Within r2SCAN+D3(BJ), GaAl2N3 (C2/m) is found to have a calculated minimum vertical band gap of 4.247 eV. In experiments on GaAl2N3 (alloy, P63mc), the band gap is 4.87 eV (film, optical transmittance and reflectance).

Within r²SCAN, a neutral Cu interstitial in Na2CdSnCl6 (R3) (30-atom cell, from the pure elements) is found to have a ΔE$_f$ of 2.04 eV.

The (100) face of BaAu$_2$ZnIn (I-4m2, No. 119) (film thickness 4.5 Å) was studied in vdW-DF3-opt2, where its near-Fermi-level density of states (DOS, window half-width ≈ 0.2 eV) equals 0.622 states/eV per atom.

Sr$_2$Sc$_2$Ag$_2$Te$_3$Se$_3$ (Amm2, No. 38) was studied in PET-OMat-S+D3(BJ) (machine-learned potential), where its average volume per atom equals 25.6 Å³/atom.

Within PBEsol, the (0001) face of Ag$_3$Te (P6$_3$/mmc, No. 194) (film thickness 7.1 Å) is found to have a near-Fermi-level density of states (DOS, window half-width ≈ 0.2 eV) of 0.397 states/eV per atom.

A bismuth dopant on a magnesium site in Mg$_2$Sc$_3$MnS$_8$ (R-3m, No. 166) (substitution level 1/4) was studied in TM (remark: doubtful: it includes the strain energy of another functional's geometry), where its substitution energy E$_{sub}$ equals 2.75 eV.

A neutral selenium-on-bromine antisite (site 1 of 2) in Tl$_2$SeBr$_6$ (I4/m, No. 87) (supercell size: 36 atoms) was studied in TPSSh (remark: doubtful: the run may have ended in a false, metastable or unconverged electronic or spin state), where its calculated max. energy gap near E$_F$ equals 1.384 eV and its calculated occupied-unoccupied gap equals 0.837 eV.

The (100) surface of Hg5S2Te3 (I-4m2) (8.9 Å film) was studied in HSE06 (remark: doubtful: the cells may differ in a second way, such as a distortion that only some of them made, so their differences needn't come from the stated change), where its calculated energy band gap equals 1.08 eV.

Within HSEsol+SOC, the (10-11) face of Au$_2$Sn$_3$ (R-3c, No. 167) (film thickness 5.9 Å) (remark: doubtful: it includes the strain energy of another functional's geometry) is found to have a specific surface energy of 0.52 J m⁻².

TaMnTe$_2$ (P2$_1$/c, No. 14) was studied in rVV10, where its unit-cell edge length a equals 8.344 Å, its cell parameter along the b axis equals 6.245 Å, its length of lattice vector c equals 8.013 Å, its density equals 8.629 g/cm^3, its mean nearest-neighbour (NN) spacing equals 2.541 Å and its conventional unit-cell parameter β equals 115.1 deg.

Within HSE06, the (110) face of ordered MgSe$_{0.5}$Te$_{0.5}$ (P4/mmm, No. 123) (film thickness 17.1 Å) is found to have a specific surface energy of 0.19 J m⁻².

Within r2SCAN+SOC, the (110) face of VW$_2$Si$_6$ (I4/mmm, No. 139) (film thickness 4.5 Å) is found to have an E$_{vac}$ − E$_F$ of 4.32 eV.

A calcium dopant on a lanthanum site in orthorhombic LaGaO$_3$ (substitution level 1/8) was studied in RS-DDH, where its calculated occupied-unoccupied gap equals 0.000 eV, its total magnetic moment per cell equals 1 μ_B and its maximum atom-resolved spin moment equals 0.070 μ_B.

Within PBEsol, the (010) surface of brookite TiO2 (Pbca) (9.2 Å film) is found to have a specific surface energy of 1.00 J m⁻². Measurements on TiO2 (brookite, Pbca) find a mean surface energy of 1 J/m² (calorimetry).

Mg$_3$Cd$_4$S$_6$Se (Cm, No. 8) was studied in r²SCAN, where its unit-cell edge length a equals 13.63 Å, its cell parameter along the b axis equals 4.120 Å and its length of lattice vector c equals 12.32 Å.

Within PBEsol, a scandium dopant on a platinum site (site 2 of 2) in D022 VPt$_3$ (substitution level 1/27) is found to have a substitution energy E$_{sub}$ of -1.40 eV.

Within r²SCAN, the (110) face of Bi$_2$Ti$_2$O$_7$ (C2/m, No. 12) (film thickness 16.7 Å) is found to have a specific surface energy of 0.54 J m⁻².

Within HSE06, IrCu$_3$Al$_6$ (P3m1, No. 156) is found to have a calculated energy band gap of 0.00 eV.

The (001) face of Al$_2$GeO$_5$ (Cmcm, No. 63) (film thickness 9.4 Å) was studied in WC (remark: doubtful: it includes the strain energy of another functional's geometry), where its specific surface energy equals 1.71 J m⁻².

Within r²SCAN, a (10-10)-oriented NbWMn₄ surface (P-3m1) (4.1 Å film) (remark: doubtful) is found to have a net magnetic moment μ of 1.31 μB per atom.

Nb$_4$TeSe$_3$S$_4$ (Pm, No. 6) was studied in r2SCAN+D3(BJ) (remark: doubtful: it includes the strain energy of another functional's geometry), where its alloy formation enthalpy from the R3m parent compounds NbSeS and NbTeS equals -2.518 meV atom⁻¹.

Within mTASK, the (111) face of vacancy-ordered double perovskite Cs$_2$ZrCl$_6$ (film thickness 12.0 Å) is found to have a valence band maximum below the vacuum level of 7.41 eV.

Within PBEsol, Sc substituting for Ta in Ta2W3Mo2 (C2/m) (25% Sc) is found to have a near-Fermi-level density of states (DOS, window half-width ≈ 0.4 eV) of 0.544 states/eV per atom.

Within HSE06, Cu$_4$Hg$_2$Si$_2$S$_4$Te$_3$Se (P1, No. 1) is found to have an average volume per atom of 22.9 Å³/atom.

Within r²SCAN, the (010) face of BaV$_2$O$_6$ (C2/m, No. 12) (film thickness 7.5 Å) is found to have a conduction band minimum below the vacuum level of 3.62 eV.

In$_3$Te (Pnma, No. 62) was studied in PBEsol, where its formation energy from the elements equals -0.11 eV atom⁻¹.

Within PBEsol, Cs$_2$TlCl$_5$ (I4mm, No. 107) is found to have a CBM effective mass of 0.61 mₑ.

A neutral N interstitial in YPt2Al3 (P-3m1) (54-atom cell) was studied in BEEF-vdW, where its near-Fermi-level density of states (DOS, window half-width ≈ 0.4 eV) equals 0.364 states/eV per atom.

Within HSE03+SOC, a (110) thin film of Mg$_8$La (~14 Å thick ({100} of the parent cubic lattice)) is found to have an E$_{vac}$ − E$_F$ of 3.39 eV.

A free-standing 2D crystal of Mo$_3$S$_2$SeTe$_3$ (Cm, No. 8) (1 monolayer) was studied in LDA (remark: doubtful), where its conduction band minimum below the vacuum level equals 4.26 eV.

β-Y$_2$NCl$_3$ was studied in r²SCAN, where its m$_h$* (harmonic average over directions) equals 2.562 mₑ.

Within PET-OMat-S+D3(BJ) (machine-learned potential), ordered Li$_2$S$_{0.5}$Se$_{0.5}$ (P4/mmm, No. 123) is found to have a K$_0$ of 43 GPa.